DFT results

Within DFT (LDA), AgPo₂Y [#166] is found to have a computed band-gap energy of 0.49 eV.
Within MACE-MPA-0 (machine-learned potential), FeRe₇ [#225] is found to have a bulk elastic modulus of 304 GPa.
HgMg₂S₂Te [#156] (+1% [0001] uniaxial strain, lateral dimensions fixed) was studied in revTPSS, where its computed band-gap energy equals 0.00 eV.
MgZr2Pt4Zn [R-3m] was studied in PET-OMat-S (machine-learned potential), where its volume per atom equals 17.2 A^3/atom.
Within r2SCAN+SOC, KNp₂Te₆ [#71] (biaxial ε_∥ = +1%, (001) plane) (remark: doubtful: the k-mesh, or the interpolation on it, may be too coarse) is found to have a total magnetic moment per atom of 0.68 μB/atom.
Within DFT (PBEsol), caesium silver bismuth chloride double perovskite is found to have a volume per atom of 30.4 A^3/atom. When it is measured, the volume is 31.43 Å³/atom (293 K, diffraction).
α-diiron trioxide (pressure: 5 GPa) was studied in DFT (r2SCAN) (remark: doubtful: the run may have ended in a false, metastable or unconverged electronic or spin state), where its total magnetic moment per atom equals 0.40 μB/atom. Experiment gives Fe2O3 (α (hematite), R-3c) at ambient pressure a saturation moment per atom of 0.002 μB (in a saturating field, along perpendicular to [111], weak ferromagnetic moment of canted antiferromagnet).
Within DFT (r2SCAN), AgLiP₂Sr₂ [#59] is found to have a volume per atom of 22.8 A^3/atom.
Within DFT (PBEsol), LiO₆RuY₂ [#12] (pressure: 5 GPa) is found to have a max. atomic spin moment m_s of 1.905 μ_B.
H₂₂N₂O₆P₂Si₆ [#14] was studied in HSE06+D3(BJ), where its computed band-gap energy equals 5.08 eV.
InNi₄SbSn₂ [#139] was studied in DFT (PBEsol), where its volume per atom equals 17.4 A^3/atom.
Within DFT (r2SCAN), AlCo₂Nb [#123] is found to have a C13 of 152.6 GPa, a C33 of 329.9 GPa, a C44 of 122.9 GPa, a Poisson's ratio (Hill) of 0.290, a longitudinal wave velocity of the polycrystalline aggregate of 6.638 km/s and a v_t (polycrystal) of 3.607 km/s.
Within DFT (r2SCAN), AlBa₂O₄ [#139] is found to have a density of states within about 0.2 eV of the Fermi energy of 1.040 states/eV per atom, a G_H of 42.67 GPa, an aggregate Young's modulus Y (VRH) of 111.6 GPa, a C11 of 151.4 GPa, a C12 of 74.55 GPa and a C13 of 66.48 GPa.
Within DFT (PBEsol), CaF₆Te [#12] (remark: doubtful: two programs disagree under PBEsol) is found to have a volume per atom of 19.9 A^3/atom.
C₁₄H₁₄Cl₂HgN₂O [#2] was studied in rVV10, where its volume per atom equals 10.9 A^3/atom. As measured, C14H14Cl2HgN2O (P-1) has a volume of 11.55 Å³/atom (293 K, diffraction).
AsBa₂Cs₂P [#99] was studied in AM05, where its hole effective mass m_h* harmonically averaged over directions equals 1.027 m_0.
Within DFT (r2SCAN), NiPt₄ [#139] (remark: doubtful) is found to have a total magnetic moment per atom of 0.50 μB/atom.
Within DFT (LDA), GaMgNi₂ [#225] is found to have a density of states within about 0.4 eV of the Fermi energy of 0.571 states/eV per atom.
Within rVV10, tetrafluorobenzene [#14] (pressure: 2 GPa) (remark: without LO-TO splitting) is found to have a highest Γ-point phonon frequency of 3183 cm-1.
Within DFT (LDA), AlCo₆GaSi₄ [#191] is found to have a density of states within about 0.4 eV of the Fermi energy of 0.845 states/eV per atom and a max. atomic spin moment m_s of 0.000 μ_B.
CrTa₇ [#166] was studied in DFT (r2SCAN), where its density equals 15.85 g cm⁻³, its average nearest-neighbor distance equals 2.769 Å, its lattice parameter along the a axis equals 4.598 Å, its cell length c equals 22.64 Å and its mean distance d_avg of the 8 nearest atoms from the Cr site equals 2.773 Å.
BaGeLi₄Si₂ [#123] was studied in DFT (PBEsol) (remark: without LO-TO splitting), where its highest Γ-point phonon frequency equals 437 cm-1.
Mo₂Ta₃W₃ [#71] was studied in DFT (r2SCAN), where its lattice parameter along the a axis equals 3.206 Å, its unit-cell parameter b equals 4.552 Å, its cell length c equals 18.09 Å, its density equals 16.18 g cm⁻³ and its average nearest-neighbor distance equals 2.735 Å.
Within B3PW91, Cd₂Hg₂MgSe₅ [#44] (remark: doubtful: it includes the strain energy of another functional's geometry) is found to have a ΔE relative to the I4̄m2 configuration of 0.441 meV per atom.